First-principles data

RhCuF8 in Imm2, (100) surface, 9.3 Å film; DFT-PBEsol; calculated energy gap: 0.00 eV
Bi<sub>2</sub>Sb<sub>2</sub>SeTe<sub>5</sub> in C2/m, 2D form, 1-layer-thick film; r2SCAN+rVV10; calculated energy gap: 0.95 eV
MnPBr(100) slab in Pca2<sub>1</sub>, 8.8-Å-thick slab; DFT (LDA) (remark: not the ground state); calculated energy gap: 0.00 eV
YB<sub>2</sub>C<sub>2</sub>(101) slab in P4/mbm, 10.2-Å-thick slab; DFT-PBE; calculated energy gap: 0.00 eV [measured: bulk YB2C2 (P4/mbm): band gap = 0 eV (a metal, no gap)]
BiSbTe<sub>3</sub> in R3m; PBE0+D3(BJ)-ATM; calculated energy gap: 0.88 eV
ZrS3, sheet; DFT-PBEsol; calculated energy gap: 1.00 eV
cadmium telluride(110) slab, 9.3-Å-thick slab; GLLB-SC; calculated energy gap: 2.39 eV [measured: bulk CdTe (zinc blende, F-43m): band gap = 1.5 eV]
ordered Hf<sub>0.25</sub>Zr<sub>0.75</sub>O<sub>2</sub> in I-42m; DFT-PBE; calculated energy gap: 4.24 eV
AlIn<sub>2</sub>GaP<sub>4</sub> in Pm; PBE0@PBE; calculated energy gap: 2.65 eV [measured: Al0.25Ga0.25In0.5P (alloy, F-43m): band gap = 2.25 eV (disordered alloy, at direct-indirect crossover composition)]
O1-nickel dioxide, 2D form, 1-layer-thick film; LDA+U; calculated energy gap: 1.80 eV
3R-molybdenum sulfide selenide in R3m; GW (G0W0@LDA) (remark: doubtful); calculated energy gap: 1.06 eV [measured: MoSeS (Janus 1H monolayer, P3m1): optical gap = 1.75 eV (monolayer, 77 K, photoluminescence)]
Pb<sub>4</sub>SnSe<sub>4</sub>Te(11-20) slab in R3m, 4.3-Å-thick slab; DFT-HSE06; calculated energy gap: 1.85 eV [measured: bulk Pb4SnSe4Te (alloy, Fm-3m): band gap = 0.14 eV (300 K, handbook value)]